monoclinic Cd2Ta(BO3)3 (C2/c) (gap: G0W0) was studied in the Bethe-Salpeter equation (on r2SCAN's bands, from G0W0's gap), where its calculated energy of the lowest optically active exciton (with Eg from G0W0) equals 4.69 eV.
Within HSE06 with spin-orbit coupling, K2SeS4 (C2/m) is found to have a difference between the direct and fundamental band gaps (HSE06+SOC) of 0.23 eV and a HSE06 band gap reduction due to spin-orbit coupling of 0.01 eV.
Within r²SCAN, hexagonal Y3Ir3SiP2 (P-62m) is found to have an average volume per atom of 17.1 Å³/atom.
Within HSE, tetragonal Ag2WS4 (I-42m) is found to have a calculated energy band gap of 2.06 eV.
orthorhombic Ba3TaCuAs4 (Pmc2_1) was studied in HSE, where its calculated minimum vertical gap between the valence and conduction bands equals 1.64 eV, its crystal density equals 5.68 g/cm³ and its energy relative to competing phases equals 30 meV atom⁻¹.
Within optB86b-vdW, cubic (NF4)(BF4) (P-43m) is found to have an average volume per atom of 12.3 Å³/atom.
Ti4PdSb (I422) was studied in r²SCAN, where its ΔHf equals -0.33 eV per atom.
Within HSE06+D3, rhombohedral WMoSe4 (R3m) is found to have an average volume per atom of 19.8 Å³/atom.
tetragonal AgCuI2 (P4/nmm) was studied in HSE, where its calculated energy band gap equals 2.26 eV.
Within r²SCAN, orthorhombic TlSeH (Cmc2_1) is found to have a CBM effective mass of 0.40 m_0.
triclinic HBTeO4 (P1) was studied in r2SCAN+rVV10, where its crystal density equals 4.56 g/cm³, its energy relative to competing phases equals 23 meV atom⁻¹ and its atomisation energy per atom equals 4.84 eV per atom.
CuAlSn2P4 (I-4) (gap: HSE06, wavelength: 589, thickness: 100) was studied in r²SCAN, where its calculated Kane energy EP of the lowest direct interband transition equals 5.12 eV.
Within an optimally tuned hybrid (PBE-based, with a spin-orbit correction), rhombohedral CdZnSe2 (R3m) is found to have a calculated smallest vertical gap minus fundamental gap at the optimally tuned hybrid level of 0.00 eV.
trigonal Rb2NiP (P-3m1) was studied in r2SCAN+rVV10, where its net transport spin polarization along the majority-spin direction equals 0.0 %, its rms electron velocity at the Fermi level equals 5.86 10⁵ m/s, its ωp,min over all directions equals 0.48 eV, its resistivity scaling figure of merit ρ0 × λ equals 27.9 10⁻¹⁶ Ω m², its ρ0λ along the optimal transport axis equals 9.5 10⁻¹⁶ Ω m² and its maximum plasma frequency equals 5.51 eV.
Within HSE06, on the structure from r2SCAN, of the electrons alone, at long wavelengths, ZnC4O4 (I-4) is found to have a HSE06 birefringence of 0.486 and a refractive index n (HSE06) of 1.768.
Within GGA-PBEsol, hexagonal CsPb3 (P6_3/mmc) is found to have a ΔHf of -0.11 eV per atom.
Within r²SCAN, cubic LiZnSb is found to have a ΔHf of -0.45 eV per atom.
orthorhombic HgCd2Br6 (C222) was studied in r2SCAN+rVV10 with independent particles and HSE06's gap, where its electronic contribution to the relative permittivity at the independent-particle level equals 3.83, its Vd equals 14.9, its polarization anisotropy of the absorption onset equals 0.29 eV, its photovoltaic efficiency limit for an absorber thickness of 500 nm equals 3.3 % and its linear absorption coefficient at a wavelength of 589 nm equals 0.00 per μm.
orthorhombic Mn2FeNiCu (Cmmm) was studied in r²SCAN, where its net magnetic moment μ equals 0.00 μ_B/atom.
trigonal Fe2Ga2S5 (P-3m1) was studied in HSE, where its calculated minimum vertical gap between the valence and conduction bands equals 2.11 eV.
monoclinic NaGaTeSe (Cc) was studied in HSE, where its calculated minimum vertical gap between the valence and conduction bands equals 2.54 eV and its calculated band gap including spin-orbit coupling equals 2.41 eV.
orthorhombic OsOCl2 (Immm) was studied in r²SCAN, where its average volume per atom equals 19.3 Å³/atom.
trigonal LaAl3Br12 (P3_121) was studied in HSE, where its calculated minimum vertical gap between the valence and conduction bands equals 4.85 eV.
PbI2 (P-62m) was studied in r2SCAN+rVV10 (remark: without LO-TO splitting), where its top zone-centre optical mode equals 120 cm⁻¹. In experiments on PbI2 (P-3m1), the highest zone-centre phonon is 93.97 cm⁻¹ (film, Raman spectroscopy).
orthorhombic Cs2AgClF8 (Immm) was studied in r²SCAN, where its average volume per atom equals 18.3 Å³/atom.
Within r²SCAN, monoclinic YNbO4 (P2/c) is found to have a net magnetic moment μ of 0.00 μ_B/atom.
Within r²SCAN, NaBa3Bi4O12 (Im-3m) is found to have a ΔHf of -1.79 eV per atom.
Within a learned potential, harmonic, on a structure that the potential relaxed and DFT didn't, Y2BP7O22 (R3c) is found to have a MLIP-predicted lowest ω_opt(Γ) (< 0 if imaginary) of 41 cm⁻¹, a ML-potential frequency of the top Gamma-point phonon excluding the LO shift of 1346 cm⁻¹, a lowest vibrational wavenumber among modes that double the unit cell (machine-learned force field, negative when imaginary) of 25 cm⁻¹, a frequency of the most unstable phonon mode with a machine-learned interatomic potential (negative, or 0 if all modes are stable) of 0 cm⁻¹, an upper limit of the phonon spectrum predicted by an ML potential of 1351 cm⁻¹ and a mean phonon frequency ⟨ω⟩ (MLIP) of 555 cm⁻¹.
Within GGA-PBEsol, tetragonal BaHg2Tl2 (P4/nmm) is found to have a ΔHf of -0.34 eV per atom.
SrHgCd (P63/mmc) was studied in r²SCAN, where its ΔHf equals -0.47 eV per atom.
orthorhombic RaIrB (Cmce) was studied in r²SCAN, where its average volume per atom equals 22.8 Å³/atom.
orthorhombic IrPt4Al2Si (Pbam) was studied in r²SCAN, where its average volume per atom equals 14.2 Å³/atom.